{"formula": "Ta2Pd", "sg": "P4/nmm", "case": "[001], [100] shear strain component = +0.75%", "xc": "rMS-RPBEl", "average DOS within approximately ±0.2 eV of the Fermi level [states/eV per atom]": 0.809}
{"formula": "SnPbGe4S2Te4", "sg": "Cm", "case": "+1.5% biaxial strain parallel to (001)", "xc": "DFT-HSE06", "a-axis length [Å]": 23.31, "lattice parameter b [Å]": 4.228, "c-axis length [Å]": 7.155, "crystal density [g/cm^3]": 5.931, "average nearest-neighbor distance [Å]": 2.772, "shortest bond length from Sn to its first coordination sphere [Å]": 2.634}
{"formula": "Cs2Li2PtO4", "sg": "C2/m", "xc": "DFT-r2SCAN", "remark": "without LO-TO splitting", "highest optical phonon frequency at Γ [cm^-1]": 714}
{"formula": "ZrGe", "sg": "Cmcm", "case": "-1.5% biaxial strain parallel to (001)", "xc": "SCAN", "atomic volume [Å³/atom]": 18.3}
{"formula": "Ta3P5", "sg": "Cmcm", "xc": "DFT-HSE06", "average DOS within approximately ±0.4 eV of the Fermi level [states/eV per atom]": 0.438}
{"formula": "InGa2AlP3Sb", "sg": "Cm", "xc": "HISS", "atomic volume [Å³/atom]": 23.3}
{"formula": "MgCdHg4Te6", "sg": "P3m1", "xc": "GAM", "computed band gap [eV]": 0.00}
{"formula": "ScYSe3", "sg": "P2_1/m", "xc": "TASK", "computed direct band gap [eV]": 1.913}
{"formula": "HfNb2V3N6", "sg": "P312", "xc": "DFT (LDA)", "average DOS within approximately ±0.4 eV of the Fermi level [states/eV per atom]": 0.469, "maximum atom-resolved spin moment [μ_B]": 0.000}
{"formula": "SrPb5Se6", "sg": "C2/m", "case": "at 1.5 GPa", "xc": "M08-SO", "computed band gap [eV]": 3.12}
{"formula": "Au4In3", "sg": "I4/mmm", "xc": "DFT-PBEsol", "lowest optical phonon frequency at Γ (imaginary shown as negative) [cm^-1]": 13.11}
{"formula": "Ag2Sn3", "sg": "P-3m1", "xc": "MACE-MPA-0 (machine-learned potential)", "enthalpy of formation [eV/atom]": 0.06}
{"formula": "RhNi2Al3", "sg": "P4/mmm", "xc": "rSCAN", "remark": "doubtful: it includes the strain energy of another functional's geometry", "enthalpy of formation [eV/atom]": -0.80}
{"formula": "CdZn7Se2Te6", "sg": "Pmm2", "xc": "DFT-HSE06", "computed band gap [eV]": 1.92}
{"formula": "KBiS2", "sg": "P-3m1", "xc": "PBEsol on HSE06 bands + spin-orbit coupling", "direction-averaged μe at 300 K [cm²/(V s)]": 68.94, "300 K electron mobility parallel to the basal plane [cm²/(V s)]": 90.24, "c-axis electron mobility at 300 K [cm²/(V s)]": 26.35}
{"formula": "Zr3RhSi3Ge2", "sg": "P-62m", "xc": "DFT-HSE06", "remark": "doubtful", "average DOS within approximately ±0.2 eV of the Fermi level [states/eV per atom]": 0.369}
{"formula": "Y4HfZrN6", "sg": "C2/m", "xc": "DFT-HSE06", "computed band gap [eV]": 0.00}
{"formula": "Sc2RuCo", "sg": "P4/mmm", "xc": "SevenNet-0 (machine-learned potential)", "C44 [GPa]": 25.93, "ν (Hill average)": 0.400, "aggregate compressional wave velocity VP [km s⁻¹]": 5.468, "polycrystalline transverse sound velocity [km s⁻¹]": 2.232, "Debye temperature from elastic constants [K]": 298.6}
{"formula": "K2TiH6", "sg": "P-62m", "xc": "MS2", "hole effective mass mh* harmonically averaged over directions [m₀]": 2.799}
{"formula": "KI2", "sg": "C2/m", "xc": "DFT-HSE06", "max. Γ phonon freq. (computed cell) [cm^-1]": 148.8}
{"formula": "TiTaCoAl5", "sg": "P4/mmm", "case": "keeping the TiTaNbAl5 lattice", "xc": "DFT-PBEsol", "magnetic moment per atom [μB/atom]": 0.29}
{"formula": "Ti3C2Ge", "sg": "P6_3/mmc", "case": "+1.6% biaxial strain parallel to (0001)", "xc": "DFT-r2SCAN", "phonon-limited in-plane resistivity ρab at 300 K [μΩ-cm]": 16.52, "c-axis electron-phonon resistivity at 300 K [μΩ-cm]": 22.32, "λe-ph": 0.280, "electron MFP at 300 K [nm]": 9.261, "measured": "unstrained Ti3C2Ge (312 MAX phase, P63/mmc): resistivity = 28 μΩ cm (300 K); unstrained Ti3C2Ge (P63/mmc): resistivity = 26 μΩ cm (295 K)"}
{"formula": "NbHf2SiC4", "sg": "P3m1", "case": "keeping the NbTi2SiC4 lattice", "xc": "MACE-MPA-0 (machine-learned potential)", "lowest optical phonon frequency at Γ (imaginary shown as negative) [cm^-1]": 17.37}
{"formula": "CdO", "sg": "Fm-3m", "case": "-0.8% uniaxial strain along [001]", "xc": "DFT (LDA)", "average DOS within approximately ±0.2 eV of the Fermi level [states/eV per atom]": 0.194, "Fermi-surface average of vF [10⁵ m/s]": 2.314, "E_strain [meV/atom]": 0.468, "uniaxial stress (tension positive) [GPa]": -1.559}